DFT results

When SrCl2 (P63/mmc, #194) is calculated with WC, the computed smallest valence-to-conduction band gap at the same k-point is 3.627 eV. Measurements on SrCl2 (Fm-3m) find a band gap of 7.5 eV (Cl K and L2).